Computed values

1. MgZnO2 [P3m1], (11-20) surface, 8.2 Å film: HSE06@PBE ionization potential 7.15 eV
2. Zn3In2S6 [P3m1], Cu substituting for Zn (site 3 of 3), 1 in 9: r²SCAN+D3(BJ) a-axis lattice constant 3.826 Å, c 18.36 Å, average distance from the impurity site to the 4 nearest atoms 2.295 Å, lattice volume change on a per-atom basis -0.373 %
3. 3R-WS2 [R3m], sheet, 2 layers: r²SCAN+D3(BJ) orientationally averaged effective hole mass (harmonic average) 0.936 mₑ
4. VF₄ (vanadium tetrafluoride), two-dimensional (2D) nanosheet: r²SCAN maximum atom-resolved spin moment 1.002 μ_B
5. 3C-silicon carbide(110) [F4̄3m], slab thickness 6.2 Å, H-passivated: r²SCAN calculated Eg (direct) 2.860 eV; vs experiment: bulk SiC (cubic, F-43m): smallest direct gap 6.0 eV (300 K)
6. LaBiScAlO₆ [I4̄]: PW91 (remark: doubtful: it includes the strain energy of another functional's geometry) ΔE_mix vs. I4/m La₂ScAlO₆ and I4/m Bi₂ScAlO₆ -1.986 meV per atom
7. GaBO₂S(010) [Ima2], 13.5 Å slab: GGA-PBEsol calculated Eg (direct) 1.219 eV
8. ordered AgAl₀.₅In₀.₅ [Pmm2]: PET-OMAD-S (machine-learned potential) ΔE_mix vs. P6̄m2 AgAl and P6̄m2 AgIn 28.72 meV per atom
9. Ti3Sn [Cmcm], (001) surface, 7.1 Å film: GGA-PBE γ_surf 1.63 J/m²
10. IrRhPt₂O₈ [Immm]: GGA-PBE mass density 10.19 g/cc, average nearest-neighbor distance 1.989 Å, a-axis lattice constant 6.365 Å, length of lattice vector b 6.435 Å, c 6.473 Å, Rh–neighbour distance averaged over the 6 closest atoms 2.007 Å
11. In4Se3S [P3m1], Bi substituting for Se (site 2 of 3), 8.33% Bi: r²SCAN+D3(BJ) (remark: doubtful: the moment doesn't fit the electron count, so bands are partly filled on this k-mesh) total magnetic moment per cell 0.778 μ_B, maximum atom-resolved spin moment 0.259 μ_B
12. Cu₂O (copper(I) oxide) [Pn3̄m], (111) surface, 7.3 Å slab: PBE+D3 ionization potential 4.93 eV; vs experiment: ionisation energy 5.62 eV (cuprite, simple cubic, (111) face, 300 K, photoemission with 6 eV laser light)
13. Li₈SeS₃O₁₆ [P1]: GGA-PBEsol atomic volume 12.1 Å³ per atom
14. Mo [Im-3m], (110) surface, 8.9 Å film: revPBE (remark: doubtful: it includes the strain energy of another functional's geometry) γ_surf 2.73 J/m²; vs experiment: Mo (Im-3m): mean surface energy 1.96 J/m² (solid at melting point)
15. InAlN2 [Cm], (010) surface, 6.6 Å film: GGA-PBEsol calculated Eg (direct) 1.181 eV; vs experiment: Al0.5In0.5N (alloy, wurtzite, P63mc): optical gap 2.56 eV (film, sputtered on sapphire, degenerate n-type 10^20-10^21 cm-3, Burstein-Moss shifted)
16. MoOs(112̄0) [P6̄m2], 5.5 Å slab: GGA-PBEsol density of states within about 0.2 eV of the Fermi energy 0.931 states/eV per atom
17. Cd₃HgZnTe₅ [R3m]: PET-OMAD-S (machine-learned potential) bulk modulus B 42 GPa
18. V₂MoO₈, tin atom occupying a vanadium lattice site (Sn_V) (site 2 of 2) in a sheet, 1 out of 6: r²SCAN (remark: doubtful) ionization potential 8.79 eV
19. ordered Sn₀.₂₅Ge₀.₁₂₅Si₀.₆₂₅ [P1]: AM05 atomic volume 24.0 Å³ per atom
20. MgInAlO4 [R3m], Pb substituting for Al, 1 in 4: GGA-PBEsol substitution energy 6.82 eV
21. NbSe₂ (niobium diselenide) [P6₃/mmc]: PBE+D3(BJ) (remark: doubtful) density of states within about 0.4 eV of the Fermi energy 0.710 states/eV per atom
22. V₂CSi [R3̄m], nitrogen atom occupying a carbon lattice site (N_C), N doping level: 25%: DFT-LDA density of states within about 0.4 eV of the Fermi energy 0.913 states/eV per atom
23. SnSi₂O₆(001) [C2/c], 7.7 Å slab: GGA-PBE average nearest-neighbor distance 1.681 Å, extent of the slab's atomic coordinates along the surface normal 8.892 Å, minimum distance between any two atoms 1.582 Å
24. TiFe, film with its surfaces parallel to the (110) planes, ~12 Å thick: DFT-LDA density of states within about 0.2 eV of the Fermi energy 0.716 states/eV per atom
25. BaTe (barium telluride), film with its surfaces parallel to the (110) planes, approx. thickness 10 Å, Cd instead of the outermost Ba: WC calculated Eg (direct) 0.413 eV
26. LiBiCl₂Br₂ [Cmmm]: MACE-MPA-0+D3(BJ) (machine-learned potential) atomic volume 28.2 Å³ per atom
27. Na₂ZnGeO₄ [C2/m]: GGA-PBE a-axis lattice constant 10.90 Å, length of lattice vector b 3.029 Å, c 5.326 Å
28. ordered Sc₀.₅In₀.₅N [Pmmn]: DFT-LDA a-axis lattice constant 3.215 Å, length of lattice vector b 4.523 Å, c 6.341 Å, mass density 6.763 g/cc, average nearest-neighbor distance 2.218 Å, In–neighbour distance averaged over the 6 closest atoms 2.289 Å
29. In6Te3Se2S [Cm]: PBE+D3(BJ) atomic volume 31.4 Å³ per atom
30. Ga₂AlSbAs₂ [P3m1]: GGA-PBEsol atomic volume 24.9 Å³ per atom
31. Sb₂Se₃ (antimony triselenide) [Pnma], two-dimensional (2D) nanosheet, 2-layer slab: HSE06@PBE calculated Eg (direct) 1.349 eV; vs experiment: bulk Sb2Se3 (orthorhombic, Pnma): smallest direct gap 1.17 eV (298 K)
32. GaAl₂AsSb₂(112̄0) [P3m1], 8.6 Å slab: LAK E_vac − E_CBM 3.87 eV